Q: What does PET-OMat-S (machine-learned potential) give for PbTiO2S in P4/mmm (at 7.5 GPa) (remark: without LO-TO splitting)?
A: The top optical phonon is 410 cm-1.

Q: What does PBE give for Co3O4 in Fd-3m (+4.5% biaxial strain in the (001) plane) (remark: doubtful; without LO-TO splitting)?
A: The top optical phonon is 585 cm-1.
As measured, unstrained Co3O4 (Fd-3m) has a highest zone-centre phonon of 689.6 cm⁻¹ (polycrystal, 295 K, Raman).

Q: What does rev-vdW-DF2 give for tetragonal PTO (remark: without LO-TO splitting)?
A: The top optical phonon is 644 cm-1.
As measured, it has a highest zone-centre phonon of 626.8 cm⁻¹ (tetragonal perovskite, ceramic, 300 K, unpolarised Raman).

Task: estimate the PBEsol result for zinc-blende iron mononitride in F-43m, cubic (remark: without LO-TO splitting).
Answer: top optical phonon 650 cm-1

Task: estimate the MACE-MPA-0 (machine-learned potential) result for ordered Ta0.25Nb0.75Co2 in P-4m2, tetragonal (remark: without LO-TO splitting).
Answer: top optical phonon 319 cm-1

Task: estimate the LDA result for CaF2-type cobalt disilicide (remark: without LO-TO splitting).
Answer: top optical phonon 348 cm-1

Q: What does PBE give for NiSi2 in Fm-3m (+1.5% biaxial strain in the (001) plane) (remark: without LO-TO splitting)?
A: The top optical phonon is 334 cm-1.

Task: estimate the PBE result for zinc-blende InAs in F-43m (+0.75% biaxial strain in the (110) plane) (remark: without LO-TO splitting).
Answer: top optical phonon 199 cm-1
In the lab, unstrained InAs (F-43m) shows a highest zone-centre phonon of 217 cm⁻¹ (at room temperature, by Raman scattering).

Q: What does MACE-MPA-0 (machine-learned potential) give for TiMoN2 in P-3m1, trigonal (at 15 GPa) (remark: without LO-TO splitting)?
A: The top optical phonon is 595 cm-1.

Task: estimate the PBE result for LaIn3 in Pm-3m, cubic (remark: without LO-TO splitting).
Answer: top optical phonon 135 cm-1

Task: estimate the PET-OMat-S (machine-learned potential) result for MnFe in Pm-3m, cubic (remark: without LO-TO splitting).
Answer: top optical phonon 260 cm-1

Q: What does PET-OMat-S+D3(BJ) (machine-learned potential) give for TaNbAs2O10 in Pm (remark: without LO-TO splitting)?
A: The top optical phonon is 860 cm-1.

Task: estimate the SevenNet-l3i5 (machine-learned potential) result for Ti3AlN in Pm-3m, cubic (+3% [110] uniaxial strain, lateral dimensions fixed) (remark: without LO-TO splitting).
Answer: top optical phonon 467 cm-1

Q: What does PET-MAD-S 1.6 (machine-learned potential) give for SiGeO4 in I41md (+2% uniaxial strain along [001]) (remark: without LO-TO splitting)?
A: The top optical phonon is 893 cm-1.

Q: What does PBE give for GaAlPSb in R3m, rhombohedral (remark: without LO-TO splitting)?
A: The top optical phonon is 362 cm-1.

Q: What does PBE give for InAl2PAs2 in Imm2 (+1.2% biaxial strain in the (010) plane) (remark: without LO-TO splitting)?
A: The top optical phonon is 408 cm-1.